Task: estimate the HSE06 result for HgF2 in Pnma, orthorhombic ([100] axis strained uniaxially by +3%).
Answer: V/N 13.6 Å3/atom
Measurements on unstrained HgF2 (Fm-3m) find a volume of 14.17 Å³/atom (diffraction).

Task: estimate the SCAN result for YZnAs in P-6m2, hexagonal (remark: doubtful: it includes the strain energy of another functional's geometry).
Answer: ΔH_f -0.85 eV per atom

Task: estimate the r2SCAN+D3(BJ) result for wurtzite BP ((10-10) biaxial strain, ε = +1.5%).
Answer: calculated minimum direct band gap 2.833 eV
In experiments on BP (F-43m), the smallest direct gap is 4.25 eV (film, photo- and electroreflectance).

Task: estimate the TM result for BaNiBiO6 in P312, trigonal.
Answer: total magnetic moment per atom 0.11 μB/atom